Calculated properties

Au1 Cl1 I2 Na4 in P2/m | DFT (r2SCAN) | harmonic average of the effective mass of holes over crystal directions 0.828 mₑ
Ta1 W2 in Fd-3m | SOGGA | volume 17.0 Å³/atom
ordered ZnS0.4Se0.6 in Imm2, [010] axis strained uniaxially by +1.2% | MACE-MPA-0 (machine-learned potential) | volume 22.4 Å³/atom
Mo1 Nb1 Si6 W1 in Fmm2 | TM | N(E) within ~0.2 eV of EF 0.284 states/eV per atom
Cu1 Hf1 S4 Sc1 in Imma | PET-OMAD-S (machine-learned potential) | minimum optical phonon frequency ω_min at the Γ point (imaginary modes negative) 63.06 cm^-1 | mean phonon thermal conductivity κph at a temperature of 300 K 3.516 W/(m·K) | directionally averaged lattice thermal conductivity at room temperature without isotope scattering 3.529 W/(m·K)
ordered In0.375Ga0.625P0.25As0.75 in R3m | GW (G0W0 from r2SCAN) | computed VBM–CBM gap 0.79 eV
tetragonal BaO2 in I4/mmm, -1% uniaxial strain along [100] | GAM | volume 17.4 Å³/atom; vs measured: unstrained BaO2 (I4/mmm): volume 16.33 Å³/atom (diffraction)
Cu1 Ge1 Sr1 in I41md | r2SCAN+SOC | E_form -0.45 eV atom⁻¹
Ge1 Pb1 Ti4 in P-6m2 | DFT (r2SCAN) | theoretical density 7.533 g/cm³ | mean distance to the closest neighbouring atom 2.681 Å | average distance between Ge and its 11 nearest neighbours 2.873 Å | average distance between Pb and its 11 nearest neighbours 2.898 Å
F6 Fr1 Os1 in R-3 | HISS | computed VBM–CBM gap 4.87 eV
P1 Se1 Ti1 in Immm, cell parameters taken from ZrPSe | optPBE-vdW | N(E) within ~0.2 eV of EF 0.292 states/eV per atom
Cu2 Hg1 S4 Sn1 in I-42m | DFT (LDA) | minimum optical phonon frequency ω_min at the Γ point (imaginary modes negative) 43.56 cm^-1